Simulation summary

We ran HSE06 on Sr$_2$Cu$_3$Ge (strontium copper germanide) (space group #166) (remark: doubtful: it includes the strain energy of another functional's geometry) and found that its E$_{form}$ is -0.06 eV per atom. When Zn$_2$SnSiO$_6$ (space group #146) (+3.6% biaxial strain in the (11-20) plane, other dimensions held) is calculated with HSE06, the calculated smallest valence-to-conduction band gap at the same k-point is 3.223 eV. We ran PBEsol on LuGaAl$_2$Se$_6$ (lutetium gallium aluminum selenide) (space group #160) and found that its mean atomic volume is 24.2 Å³ per atom. When half-Heusler ZrRuTe (+2.4% uniaxial strain along [111]) is calculated with PBEsol, the mean atomic volume is 20.6 Å³ per atom. We ran LDA on MgTiN2 (space group R-3m) (at 3 GPa) and found that its mean atomic volume is 9.3 Å³ per atom. We ran r2SCAN+SOC on MnFe2Si (space group Fm-3m) and found that its magnetic moment is 0.75 Bohr magnetons per atom. Measurements on MnFe2Si (Fm-3m) find a saturation moment per atom of 0.6 μB (L2_1, 5 K, bulk, prepared at 900 C). We ran N12-SX on MgZn3O4 (space group R-3m) (at 8 GPa) and found that its calculated E$_g$ is 3.62 eV. In experiments on MgZn3O4 (alloy, P63mc), the band gap is 3.83 eV (film, optical absorption). When the Na-Mg-Au-In compound NaMgAu$_2$In$_2$ (space group #164) is calculated with r2SCAN+SOC, the mean atomic volume is 20.8 Å³ per atom. We ran r2SCAN on AlSb (aluminum antimonide) (+2% biaxial strain in the (111) plane) and found that its calculated smallest valence-to-conduction band gap at the same k-point is 1.574 eV. In experiments on unstrained AlSb (F-43m), the smallest direct gap is 2.3 eV (300 K). When Al$_4$N$_3$P (space group #8) is calculated with PBEsol, the Hill shear modulus is 77.22 GPa, the Young's modulus (Voigt–Reuss–Hill average) is 197.9 GPa, the ν$_{VRH}$ is 0.282, the empirically estimated Vickers hardness is 11.66 GPa and the polycrystalline P-wave velocity is 9.234 km s⁻¹. We ran DSH on Hf$_2$N$_2$Te (space group #71) and found that its calculated E$_g$ is 1.44 eV. When the Mo-Ni-Cu compound MoNi$_2$Cu (space group #123) (on the lattice of MoPt2Cu) is calculated with r2SCAN, the phonon resistivity ρ$_{ph}$ perpendicular to c at T = 300 K is 22.46 uOhm cm, the 300 K lattice-scattering resistivity along c is 20.79 uOhm cm, the electron-phonon coupling parameter is 0.399 and the electronic mean free path ℓ at 300 K is 5.362 nm.